{"formula": "AlO2H", "sg": "R3m", "experimental value": "AlO2H (Pnma): volume = 7.38 Å³/atom (diffraction)", "xc": "r²SCAN+rVV10", "volume [Å³/atom]": 7.8}
{"formula": "InLaSeS2", "sg": "Pnma", "xc": "DFT-HSE06", "calculated band gap [eV]": 2.22}
{"formula": "Ga3Nb2Zr3C(10-10) slab", "sg": "P6_3/mcm", "xc": "DFT-r2SCAN", "surface energy [J/m2]": 1.89}
{"formula": "BiTlCs2Te3", "sg": "P2_13", "xc": "r²SCAN+rVV10", "volume [Å³/atom]": 43.9}
{"formula": "Co3NbTa2Si3(021) slab", "sg": "Imm2", "case": "no spin", "xc": "DFT-r2SCAN", "remark": "may be polar", "surface energy [J/m2]": 2.92}
{"formula": "MoTe3O12", "sg": "P2_1", "xc": "r²SCAN+rVV10", "energy of formation [eV/atom]": -1.28}
{"formula": "HfGdKO4", "sg": "Pnma", "xc": "DFT-r2SCAN", "elongation of the equilibrium shape": 1.31, "flatness of the equilibrium shape": 1.56, "share of the equilibrium shape on its main form of face [%]": 40, "mean surface energy of the equilibrium shape [J/m²]": 0.88, "formation energy of a 5 nm particle [eV per atom]": -3.207, "sphericity of the equilibrium shape": 0.86}
{"formula": "Y3AsSe3", "sg": "I4_132", "xc": "DFT-r2SCAN", "density [g/cm³]": 4.93, "energy above competing phases [meV/atom]": 5, "cohesive energy [eV/atom]": 5.34}